Computed values

CeRbON (R3m, rhombohedral) | HSE06 | computed bandgap energy 3.17 eV
iron tantalum telluride (FeTa4Te4) (Pbam, orthorhombic) | HSE06 | computed bandgap energy 0.00 eV
chromium tantalum selenide (CrTa2Se6) (C2/m, monoclinic) | r2SCAN+rVV10 | computed bandgap energy 0.00 eV
neodymium holmium chloride (NdHoCl3) (C2/m, monoclinic) | r2SCAN+rVV10 (remark: 4f levels left out) | computed bandgap energy 0.73 eV
potassium cobalt selenide (KCo2Se3) (P2_1/m, monoclinic) | r2SCAN | computed bandgap energy 0.62 eV
intermetallic CaMg5Ag6 (Immm, orthorhombic) | r2SCAN | computed bandgap energy 0.00 eV
KNa2ScCl6 (R3) | HSE06 | computed bandgap energy 5.81 eV
C13H18ClNO (P-1, triclinic) | HSE06 | computed bandgap energy 4.69 eV
Sr2Si5N8 (Pmn2_1, orthorhombic) | GW (G0W0 from r2SCAN) | computed bandgap energy 5.07 eV [observed: band gap 4.68 eV (orthorhombic, powder, diffuse reflection spectroscopy)]
O2ZrF5 (Cmmm, orthorhombic) | r2SCAN+rVV10 | computed bandgap energy 0.13 eV
Y2In (Cmcm) | r2SCAN | computed bandgap energy 0.00 eV
C15H18BrNO4S (P2_1, monoclinic) | r2SCAN+rVV10 | computed bandgap energy 3.87 eV